DFT results

## TaAlO₄ [I-4m2, tetragonal]
MACE-MPA-0 (machine-learned potential) results
volume: 11.8 Å^3/atom
experiment: TaAlO4 (C2/m): volume = 11.73 Å³/atom (diffraction)

## příbramite (CuSbSe₂), under biaxial strain of +1.5% in the (001) plane
MACE-MPA-0 (machine-learned potential) results
strain-induced change in total energy: 2.131 meV atom⁻¹
avg. in-plane stress (+ = tension): 0.900 GPa